Computed values

Calculations on Y3Ru2Pt (P4/mmm) with DFT (PBEsol) (remark: doubtful) yield a basal-plane Drude plasma energy ħω_p of 4.178 eV.
Calculations on GeBi2Se4 (R-3m) (at p = 1.5 GPa) with DFT-LDA yield a V/N of 24.8 A^3/atom.
Calculations on AuAsO4 (C2/c) with PET-OMAD-S (machine-learned potential) (remark: doubtful: it relaxed to a cell whose proportions differ from the given one's by over 8%) yield a V/N of 16.0 A^3/atom.
Calculations on Bi2Se5 (C2/m) with SOGGA11 yield a density of states N(E) averaged over approximately EF ± 0.2 eV of 0.095 states/eV per atom.
With PET-OMat-S (machine-learned potential), we obtain for Ti2NbIn (Fm-3m) a Voigt–Reuss–Hill shear modulus of 35.04 GPa, a Young's modulus E in the Hill approximation of 95.88 GPa, an elastic constant C11 of 152.9 GPa, an elastic constant C12 of 105.1 GPa, an elastic constant C44 of 45.33 GPa and a Poisson's ratio (Voigt–Reuss–Hill average) of 0.368.
With PBEsol+DMFT, we obtain for L12 Ni3Pd (Pm-3m) a largest persistent d-electron local moment in the paramagnet of 0.454 μB, a largest equal-time local magnetic moment of any d shell of 1.046 μB and a mass enhancement m*/m of 2.741.
With r2SCAN meta-GGA, we obtain for Ba3Sr2SnS6 (C2) (remark: doubtful) a directionally averaged hole effective mass (harmonic mean) of 1.357 m_e.
With DFT-LDA, we obtain for ZnSbS3 (C2/m) a wavenumber of the lowest-lying optical phonon at the Brillouin zone centre (negative if imaginary) of 39.27 cm⁻¹.
Calculations on Au2CuSi (P4/mmm) with rev-vdW-DF2 (remark: doubtful: it includes the strain energy of another functional's geometry) yield a formation energy from the elements of 0.08 eV per atom.
Calculations on ZnSiAs2 (R3m) with HSE06 hybrid DFT (remark: without LO-TO splitting) yield a highest optical phonon frequency at Γ of 454 cm⁻¹.
With HSE06 hybrid DFT, we obtain for Pt4CuAgGa2 (Cmmm) a density of states N(E) averaged over approximately EF ± 0.4 eV of 0.189 states/eV per atom, a Voigt–Reuss–Hill shear modulus of 50.22 GPa, a Young's modulus E in the Hill approximation of 138.8 GPa, a highest zone-center phonon frequency of the computed cell of 218.3 cm⁻¹, a Poisson's ratio (Voigt–Reuss–Hill average) of 0.382 and a longitudinal acoustic velocity (polycrystalline average) of 4.132 km/s.
Calculations on PtRh (R-3m) with PBEsol+SOC yield a calculated band gap Eg of 0.00 eV.
With HISS, we obtain for Gd2CoIr5Pt4 (Immm) (remark: doubtful: the cell isn't fully relaxed) a density of states N(E) averaged over approximately EF ± 0.4 eV of 0.376 states/eV per atom, a spin polarisation near the Fermi level of -13.91 %, a maximum site-projected spin moment of 7.059 μB and an enthalpy of mixing ΔH_mix from the P6/mmm end members GdIr3Pt2 and GdCo3Pt2 of -29.39 meV per atom.
Calculations on MgBePb2P2As2 (P1) with SG4 yield a formation energy from the elements of 0.02 eV per atom.
With rSCAN, we obtain for wurtzite SiC ([1-100] axis strained uniaxially by +1.2%) a calculated band gap Eg of 2.67 eV. Experiment gives unstrained SiC (2H, P63mc) a band gap of 3.3 eV (298 K, indirect, approximate).
With rSCAN, we obtain for Heusler NbCo2Al ((001) plane strained biaxially by -0.8%) a magnetization M of 0.50 μB/atom. Experiment gives unstrained NbCo2Al (Fm-3m) a saturation moment per atom of 0.3375 μB.
Calculations on GeTe (P3m1) with DFT-LDA yield a V/N of 27.6 A^3/atom. As measured, GeTe (Fm-3m) has a volume of 26.81 Å³/atom (diffraction).
Calculations on AgTaCl6 (R-3) ((0001) plane strained biaxially by +0.75%) with r2SCAN meta-GGA yield a V/N of 25.4 A^3/atom.
With PBE0-1/3, we obtain for BiSb3Se6 (Pm) a calculated band gap Eg of 1.20 eV.
With r2SCAN meta-GGA, we obtain for AcSBr (P4/nmm) ([001] axis strained uniaxially by -1.2%) an a of 5.140 angstrom, a c lattice constant of 7.251 angstrom, a mass per unit volume of 5.877 g/cm³, an average distance from each atom to its closest neighbor of 3.093 angstrom, a min. S–1NN distance of 2.966 angstrom and a longest S bond length in the first coordination shell of 2.966 angstrom.
With r2SCAN+SOC, we obtain for GeNbSi2C3Sn (Cm) a V/N of 15.3 A^3/atom.
With DFT (PBEsol), we obtain for Cs2GeF2Cl4 (I4/mmm) a me* of 0.75 m_e.
With PET-OMAD-S (machine-learned potential), we obtain for NaIrS2 (P-3m1) (remark: without LO-TO splitting) a highest optical phonon frequency at Γ of 342 cm⁻¹.
Calculations on Pt2CuZn (I4/mmm) with OFR2 yield a density of states N(E) averaged over approximately EF ± 0.2 eV of 0.361 states/eV per atom and an avg. Fermi velocity vF of 7.802 10⁵ m/s.
Calculations on BiTeO (I4/mmm) with DFT (PBEsol) (remark: without LO-TO splitting) yield a highest optical phonon frequency at Γ of 352 cm⁻¹.
Calculations on KSbTe2 (C2/c) with DSH yield a calculated minimum vertical band gap of 1.792 eV.
With HISS, we obtain for Ga4AlAs3Sb2 (R3m) ((10-10) plane strained biaxially by -2.4%) a calculated minimum vertical band gap of 0.695 eV, an energy difference ΔE with respect to the unstrained lattice of 14.25 meV per atom and a ⟨σ∥⟩ (tension positive) of -3.936 GPa.
Calculations on Sr2Ir3Rh (R-3m) with DFT (PBEsol) yield an a of 5.347 angstrom, a c lattice constant of 13.48 angstrom, a mass per unit volume of 12.76 g/cm³ and an average distance from each atom to its closest neighbor of 2.837 angstrom.
With HSE06 hybrid DFT, we obtain for SrLaPd2Sb2 (P-3m1) a V/N of 26.4 A^3/atom.
Calculations on Al8PAs3Sb4 (R3m) with HISS+SOC yield a calculated minimum vertical band gap of 1.142 eV.
Calculations on TiZrTaSe6 (P3m1) ((0001) plane strained biaxially by +0.75%) with optB88-vdW yield a density of states N(E) averaged over approximately EF ± 0.2 eV of 0.409 states/eV per atom.
With DFT (PBEsol), we obtain for CsPbGaCl6 (P312) (remark: doubtful) a directionally averaged hole effective mass (harmonic mean) of 6.309 m_e.